Computed values

C$_{2}$H$_{14}$B$_{2}$N$_{2}$ (P2$_{1}$/c); DFT-HSE06; calculated band gap: 7.38 eV
YbNi$_{3}$Ga$_{2}$ (P6/mmm); DFT-r2SCAN; calculated band gap: 0.00 eV
Na$_{3}$AgPu$_{2}$Se$_{6}$ (C2/m); DFT-HSE06; calculated band gap: 0.83 eV
thortveitite-type Lu$_{2}$Si$_{2}$O$_{7}$; GW (G₀W₀@r²SCAN); calculated band gap: 7.60 eV [experiment: optical gap 7.15 eV (10 K, exciton peak in synchrotron VUV luminescence excitation)]
La$_{2}$SiO$_{5}$ (C2/c); DFT-HSE06; calculated band gap: 5.57 eV [experiment: La2SiO5 (P21/c): optical gap 4.94 eV (undoped, indirect Tauc plot, diffuse reflectance)]
C$_{5}$H$_{13}$N$_{3}$O$_{5}$ (P2$_{1}$); r²SCAN+rVV10; calculated band gap: 4.03 eV
BaTiIrO6 (P312); DFT-HSE06; calculated band gap: 2.00 eV
BaNi$_{2}$Bi$_{2}$ (C2/m); DFT-HSE06; calculated band gap: 0.00 eV
RbAgF$_{3}$ (I4/mcm); DFT-HSE06; calculated band gap: 0.00 eV
NiRhGe$_{2}$ (Pmn2$_{1}$); DFT-r2SCAN; calculated band gap: 0.00 eV
HfZrSi$_{2}$O$_{8}$ (I$\bar{4}$m2); GW (G₀W₀@r²SCAN); calculated band gap: 7.46 eV
CrNi9In2 (P4/mmm); DFT-r2SCAN; calculated band gap: 0.00 eV
Lu$_{3}$GaSe$_{2}$ (Immm); DFT-r2SCAN; calculated band gap: 0.00 eV
Rb$_{2}$TlMnCl$_{6}$ (P$\bar{1}$); r²SCAN+U+rVV10; calculated band gap: 0.00 eV
La$_{3}$Y$_{2}$NbN$_{6}$ (C2/m); DFT-HSE06; calculated band gap: 0.00 eV
Sr$_{2}$CuRh$_{3}$O$_{8}$ (Cm); DFT-HSE06; calculated band gap: 0.92 eV
Li$_{2}$TlBr$_{3}$ (P$\bar{4}$m2); DFT-HSE06; calculated band gap: 4.22 eV
CoGeAsO$_{6}$ (C2/c); DFT-HSE06; calculated band gap: 2.21 eV
Cs$_{2}$ZnGe$_{2}$O$_{6}$ (C222$_{1}$); DFT-HSE06; calculated band gap: 4.91 eV
Ba3La7Cr7Ti3O30 (P1); DFT-HSE06; calculated band gap: 3.34 eV
ilmenite-type CoTiO$_{3}$; DFT-HSE06; calculated band gap: 3.67 eV [experiment: band gap 2.28 eV]
KCrS2 (R-3m); DFT-HSE06; calculated band gap: 2.47 eV
Sr2Ni4ZnSb3 (P-4m2); DFT-r2SCAN; calculated band gap: 0.00 eV
CaAg$_{6}$O$_{8}$ (Fm$\bar{3}$m); DFT-HSE06; calculated band gap: 0.00 eV